Simulation summary

CsKBiF6 (space group P3m1, No. 156) by MS-PBEl => average volume per atom 21 Å³ per atom
SrAg2GaSn (space group Imm2, No. 44) by PET-MAD-S 1.6 (machine-learned potential) => average volume per atom 23 Å³ per atom
NbGe (space group P2_13, No. 198) by HSE06 => average volume per atom 17 Å³ per atom
ZrAgZn2 (space group Fm-3m) by PBEsol+SOC => average volume per atom 16 Å³ per atom
Ti2MoTe6 (space group C2/m, No. 12) by rVV10 => average volume per atom 28 Å³ per atom
MgBe2SeS2 (space group Cc, No. 9) by PBEsol => average volume per atom 18 Å³ per atom
LiMgCuSn (space group F-43m) by HISS => average volume per atom 17 Å³ per atom
Mn4TlAl (space group Cmmm) by r2SCAN+rVV10 => average volume per atom 13 Å³ per atom
La2YFe3Si6 (space group C2/m, No. 12) by vdW-DF3-opt1 => average volume per atom 17 Å³ per atom
Cu2InAlS4 (space group I-42m, No. 121), -4.5% uniaxial strain along [001] by HSE06 => average volume per atom 20 Å³ per atom
V3MoN4 (space group P-6m2, No. 187) by r2SCAN => average volume per atom 9 Å³ per atom
Ba2TaSnO6 (space group P4/mmm, No. 123) by MACE-MPA-0 (machine-learned potential) => average volume per atom 15 Å³ per atom
Cs2AgBiBr6 double perovskite, at 1 GPa by PBEsol => average volume per atom 34 Å³ per atom
In4P3Sb (space group R3m, No. 160) by PBEsol => average volume per atom 28 Å³ per atom
GeHgSe2 (space group R3m, No. 160) by r2SCAN+rVV10 => average volume per atom 26 Å³ per atom
BaThF6 (space group Fm-3m, No. 225) by PBEsol => average volume per atom 28 Å³ per atom
ReCu4In (space group F-43m, No. 216) by r2SCAN => average volume per atom 13 Å³ per atom
Ge2Sn4Se5Te (space group P3m1, No. 156), -1.5% biaxial strain in the (11-20) plane by TPSS => average volume per atom 26 Å³ per atom
Si5GeSn4 (space group I-4m2, No. 119), at 2 GPa by GFN1-xTB (tight binding) => average volume per atom 26 Å³ per atom
Cd3Pt4Zn (space group I4/mmm, No. 139) by r2SCAN+D3(BJ)-ATM => average volume per atom 16 Å³ per atom
TiWRuAl3 (space group Amm2, No. 38) by r2SCAN => average volume per atom 15 Å³ per atom
Sc3ZrCu2 (space group P4/mmm), +2.4% biaxial strain in the (001) plane by HSE06 => average volume per atom 20 Å³ per atom
Mg2Hg3S5 (space group R-3m, No. 166) by PET-OMat-S (machine-learned potential) => average volume per atom 20 Å³ per atom
Sc2InN3 (space group Immm, No. 71) by LDA => average volume per atom 11 Å³ per atom
GaBrI2 (space group P-1, No. 2), at 2 GPa by rVV10 => average volume per atom 34 Å³ per atom
TiMoC2 (space group R3m, No. 160) by HSE12s => average volume per atom 10 Å³ per atom
YRh2Zn3 (space group P6/mmm) by PBEsol => average volume per atom 16 Å³ per atom
BaCaTe2 (space group P4/mmm, No. 123) by r2SCAN => average volume per atom 39 Å³ per atom
Ta2VB4 (space group Immm, No. 71) by PBEsol => average volume per atom 10 Å³ per atom
HfPdSi (space group P-6m2) by PBEsol => average volume per atom 16 Å³ per atom; vs experiment: HfPdSi (Pnma): volume 16.05 Å³/atom (diffraction)
Hf2W3VC6 (space group P3m1, No. 156) by HSE06 => average volume per atom 11 Å³ per atom
LaAuO2 (space group R-3m, No. 166), at 8 GPa by PBEsol => average volume per atom 18 Å³ per atom